Simulation summary

Q: What does DFT-LDA give for hexagonal YHfPt4Ge2 (P-6m2, #187)?
A: The formation energy is -0.96 eV per atom.

Q: What does rVV10 give for Sr2MgCu (P4mm)?
A: The electronic density of states near the Fermi level (within about 0.2 eV) is 0.531 states/eV per atom and the average Fermi velocity is 4.738 10⁵ m/s.

Q: What does r²SCAN+SOC give for cubic Zr6PtIn (Pm-3, #200)?
A: The electronic density of states near the Fermi level (within about 0.2 eV) is 1.074 states/eV per atom.

Q: What does BEEF-vdW give for RhCoAl2 (Fm-3m)?
A: The bulk modulus K is 181 GPa.

Task: estimate the MACE-MPA-0 (machine-learned potential) result for monoclinic CsRb2Ir3S6 (Cm, #8).
Answer: softest optical mode frequency at q = 0 (negative if unstable) 58.81 cm-1

Q: What does DFT (r2SCAN) give for hexagonal BaPt3Ag2 (P6/mmm, #191) (remark: without LO-TO splitting)?
A: The highest optical phonon frequency at Γ is 206 cm-1.

Q: What does DFT (r2SCAN) give for tetragonal NbZr4Zn3 (P4/mmm, #123)?
A: The cell volume per atom is 18.9 Å³/atom.

Q: What does PBEsol+DMFT give for BaTiS3 (Cmmm) (on the lattice of BaHfS3)?
A: The max. long-lived d moment (PM state) is 0.049 μ_B and the largest instantaneous d-shell magnetic moment is 1.437 μ_B.

Task: estimate the DFT (r2SCAN) result for hexagonal sodium zinc antimonide (NaZnSb) (P6_3/mmc, #194).
Answer: cell volume per atom 26.1 Å³/atom
In the lab, NaZnSb (P4/nmm) shows a volume of 24.61 Å³/atom (diffraction).

Q: What does DFT (PBEsol) give for VWC (P31m)?
A: The cell volume per atom is 11.5 Å³/atom.

Q: What does DFT (PBEsol) give for trigonal RbScHgBr6 (P312, #149)?
A: The bulk modulus K is 13 GPa.

Q: What does DFT-LDA give for Cu2HgGeTe2SSe (Cm) (remark: doubtful: it includes the strain energy of another functional's geometry)?
A: The formation energy is -0.16 eV per atom.